Simulation summary

According to DFT (r2SCAN), BaPH (space group R3m) has a lattice parameter a of 4.921 Å, a cell length c of 10.65 Å, a volumetric mass density of 3.775 g/cm^3 and a mean nearest-neighbor separation of 1.910 Å.
At the DFT (r2SCAN) level, LaYCu2Si2 (space group P-3m1) shows a lattice parameter a of 4.164 Å, a cell length c of 7.981 Å, a volumetric mass density of 5.697 g/cm^3 and a mean nearest-neighbor separation of 2.640 Å.
At the DFT (r2SCAN) level, CaV2O6 (space group C2/m) (+0.5% axial strain in the [001] direction) (remark: doubtful: two programs disagree under PBEsol) shows a lattice parameter a of 10.10 Å. In experiments on CaV2O6 (C2/m), a = 10.063, b = 3.674, c = 7.04 Å (powder, synchrotron X-ray diffraction, on the paper's own axes).
At the DFT (r2SCAN) level, RuNi (space group P-3m1) shows a lattice parameter a of 2.647 Å, a cell length c of 8.052 Å, a volumetric mass density of 10.86 g/cm^3 and a mean nearest-neighbor separation of 2.496 Å.
According to DFT (r2SCAN), Sc4AlGa3 (space group Cm) (at 5 GPa) has a lattice parameter a of 6.955 Å, a lattice constant b of 8.150 Å, a cell length c of 5.517 Å, a volumetric mass density of 4.646 g/cm^3, a mean nearest-neighbor separation of 2.689 Å and a distance from aluminum to the closest atom in its first coordination shell of 2.572 Å.
At the DFT (r2SCAN) level, Ga2AlInAs3Sb (space group Cm) (+1% biaxial strain parallel to (100)) shows a lattice parameter a of 8.333 Å, a lattice constant b of 8.428 Å, a cell length c of 7.270 Å, a volumetric mass density of 5.013 g/cm^3, a mean nearest-neighbor separation of 2.519 Å and a distance from aluminum to the closest atom in its first coordination shell of 2.476 Å.
According to DFT (r2SCAN), Ti3Zn2Ga (space group P4/mmm) has a lattice parameter a of 2.813 Å, a cell length c of 11.56 Å, a volumetric mass density of 6.244 g/cm^3, a mean nearest-neighbor separation of 2.766 Å, a distance from titanium to the closest atom in its first coordination shell of 2.761 Å and a largest Ti–ligand distance in the first coordination shell of 2.813 Å.
According to DFT (r2SCAN), Sn4SSe3 (space group R-3m) (-3.6% axial strain in the [1-100] direction) has a lattice parameter a of 4.116 Å, a cell length c of 41.90 Å, a volumetric mass density of 5.897 g/cm^3, a mean nearest-neighbor separation of 2.942 Å, a distance from tin to the closest atom in its first coordination shell of 2.884 Å and a largest Sn–ligand distance in the first coordination shell of 3.001 Å.
At the DFT (r2SCAN) level, ZnSnP2 (space group P-4m2) shows a lattice parameter a of 4.002 Å, a cell length c of 5.631 Å, a volumetric mass density of 4.529 g/cm^3, a mean nearest-neighbor separation of 2.412 Å, a distance from tin to the closest atom in its first coordination shell of 2.523 Å and a largest Sn–ligand distance in the first coordination shell of 2.523 Å. As measured, ZnSnP2 (chalcopyrite, I-42d) has a density of 4.53 g/cm³ (from lattice constants).
At the hybrid DFT (HSE06) level, CdZn5S4Se2 (space group P3m1) shows a lattice parameter a of 3.938 Å, a cell length c of 19.53 Å, a volumetric mass density of 4.593 g/cm^3, a mean nearest-neighbor separation of 2.391 Å, a distance from cadmium to the closest atom in its first coordination shell of 2.529 Å and a largest Cd–ligand distance in the first coordination shell of 2.573 Å.
According to DFT (r2SCAN), CdZn5S3Se3 (space group P3m1) has a lattice parameter a of 3.961 Å, a cell length c of 19.50 Å, a volumetric mass density of 4.843 g/cm^3 and a mean nearest-neighbor separation of 2.394 Å.
According to DFT (r2SCAN), baddeleyite-type NbNO (space group P21/c) (+1.5% biaxial strain parallel to (010)) has a lattice parameter a of 5.056 Å, a lattice constant b of 4.991 Å, a cell length c of 5.274 Å, a volumetric mass density of 6.222 g/cm^3, a mean nearest-neighbor separation of 2.004 Å and a distance from nitrogen to the closest atom in its first coordination shell of 2.045 Å. When NbNO (P21/c) is measured, a = 4.97, b = 5.033, c = 5.193 Å (298 K, X-ray diffraction, on the paper's own axes).
According to DFT (r2SCAN), Zn2SiO4-III (+0.5% biaxial strain parallel to (010)) has a lattice parameter a of 10.33 Å, a lattice constant b of 6.625 Å, a cell length c of 5.090 Å, a volumetric mass density of 4.249 g/cm^3, a mean nearest-neighbor separation of 1.725 Å and a distance from oxygen to the closest atom in its first coordination shell of 1.629 Å. Experimentally, Zn2SiO4 (Pnma) has a = 10.29, b = 6.671, c = 5.069 Å (synchrotron powder XRD, on the paper's own axes). Experimentally, unstrained Zn2SiO4 (willemite, R-3) has a density of 4 g/cm³ (specific gravity of mineral).
According to DFT (r2SCAN), HfTiZnIn (space group P4mm) (+1.2% biaxial strain in the (001) plane) has a lattice parameter a of 3.024 Å, a cell length c of 8.067 Å, a volumetric mass density of 9.150 g/cm^3, a mean nearest-neighbor separation of 2.849 Å, a distance from titanium to the closest atom in its first coordination shell of 2.759 Å and a largest Ti–ligand distance in the first coordination shell of 3.024 Å.
At the r2SCAN+D3(BJ) level, Zr3SSe5 (space group P3m1) shows a lattice parameter a of 3.768 Å, a cell length c of 18.35 Å, a volumetric mass density of 5.157 g/cm^3, a mean nearest-neighbor separation of 2.661 Å, a distance from zirconium to the closest atom in its first coordination shell of 2.569 Å and a largest Zr–ligand distance in the first coordination shell of 2.700 Å.
At the DFT (r2SCAN) level, Cu5Si (space group P-62m) shows a lattice parameter a of 4.396 Å, a cell length c of 4.127 Å, a volumetric mass density of 8.314 g/cm^3 and a mean nearest-neighbor separation of 2.511 Å. When Cu5Si (cubic, P4332) is measured, the density is 7.9 g/cm³.
At the DFT (r2SCAN) level, Rb2Ca2AsSb (space group P4mm) shows a lattice parameter a of 5.262 Å, a cell length c of 8.249 Å, a volumetric mass density of 3.255 g/cm^3, a mean nearest-neighbor separation of 3.231 Å and an average distance from Rb to its 14 nearest neighbors of 4.113 Å.
According to DFT (PBEsol), Hf2N2S (space group Immm) (-3.6% axial strain in the [010] direction) has a lattice parameter a of 3.528 Å, a lattice constant b of 3.975 Å, a cell length c of 11.52 Å, a volumetric mass density of 8.575 g/cm^3, a mean nearest-neighbor separation of 2.197 Å and a distance from hafnium to the closest atom in its first coordination shell of 2.084 Å.
At the DFT (r2SCAN) level, Ba3In2O6 (space group I4/mmm) shows a lattice parameter a of 4.203 Å, a cell length c of 21.65 Å, a volumetric mass density of 6.406 g/cm^3, a mean nearest-neighbor separation of 2.253 Å, a distance from barium to the closest atom in its first coordination shell of 2.566 Å and a largest Ba–ligand distance in the first coordination shell of 2.780 Å. Measurements on it find a = 4.192, c = 21.689 Å (diffraction).
According to DFT (r2SCAN), BaZnAl3 (space group I-4m2) has a lattice parameter a of 4.522 Å, a cell length c of 11.31 Å, a volumetric mass density of 4.072 g/cm^3 and a mean nearest-neighbor separation of 2.849 Å.
According to rVV10, HfPtSe2Te2 (space group C2/m) has a lattice parameter a of 6.748 Å, a lattice constant b of 3.890 Å, a cell length c of 11.97 Å, a volumetric mass density of 8.316 g/cm^3, a mean nearest-neighbor separation of 2.742 Å and an average distance from Hf to its 6 nearest neighbors of 2.898 Å.
At the DFT (r2SCAN) level, Cd2HgZnTe4 (space group Amm2) shows a lattice parameter a of 4.556 Å, a lattice constant b of 9.120 Å, a cell length c of 12.92 Å, a volumetric mass density of 6.194 g/cm^3 and a mean nearest-neighbor separation of 2.750 Å.
At the DFT (r2SCAN) level, ZrTi2Ru3 (space group P4/mmm) shows a lattice parameter a of 3.130 Å, a cell length c of 9.418 Å, a volumetric mass density of 8.822 g/cm^3 and a mean nearest-neighbor separation of 2.694 Å.
At the DFT (r2SCAN) level, Zr2Fe2Al (space group Immm) (-1.5% axial strain in the [100] direction) shows a lattice parameter a of 4.018 Å, a lattice constant b of 5.174 Å, a cell length c of 7.718 Å, a volumetric mass density of 6.646 g/cm^3, a mean nearest-neighbor separation of 2.431 Å and a distance from aluminum to the closest atom in its first coordination shell of 2.526 Å.